DFT results

wurtzite BeS (P6₃mc), under biaxial strain of +0.75% in the (112̄0) plane by SCAN0 → calculated E_gap 5.53 eV [measured: unstrained BeS (F-43m): band gap = 5.5 eV]
GaS (R-3m), -0.5% uniaxial strain along [0001] by TPSSh → calculated E_gap 2.25 eV [measured: GaS (3-layer polytype, R-3m): band gap = 2.55 eV (film, room-temperature photoluminescence)]
wolframite-type InTaO₄, under biaxial strain of +0.5% in the (001) plane by optB88-vdW → calculated E_gap 3.66 eV
lutetium aluminum gallium nitride Lu₂AlGaN₄ (C2/m), with the lattice vectors of Sc₂AlGaN₄ by HSE06 → calculated E_gap 1.86 eV
CsSbF₆ (Fm3̄m) by DD-PBE0 → calculated E_gap 13.23 eV
BaSn2O3 (C2/c) by vdW-DF2 → calculated E_gap 1.53 eV
AlB₂P₃ (P3m1) by mTASK → calculated E_gap 0.51 eV
intermetallic SrAg₅Cd (I4̄m2) by HSE12s → calculated E_gap 0.00 eV